Calculated properties

Compound & Space group & System & experiment & Functional & Calculated max. energy gap near E$_{F}$ [eV] & Calculated energy separation between the highest filled and lowest empty states [eV] \\
\hline
Fe$_{3}$Al$_{2}$Si$_{3}$ & P$\bar{1}$, No. 2 & Re at the Fe position (8-fold site), 1/18 substitution & undoped Fe3Al2Si3 (P-1): band gap = 0.18 eV (polycrystal, Arrhenius plot of resistivity) & HSE06 & 0.785 & 0.000 \\
In6AlP4As3 & Cm & neutral As-on-P antisite (site 4 of 4), 42-atom cell & - & HSE06 & 0.976 & 0.976 \\
K$_{3}$MoO$_{3}$F$_{3}$ & R3, No. 146 & - & - & DD-RSH-CAM & 8.744 & 8.744 \\
pyrite-type GeN$_{2}$ & Pa$\bar{3}$, No. 205 & Ag at the Ge position, 1/16 substitution & - & PBEsol & 1.193 & 0.000 \\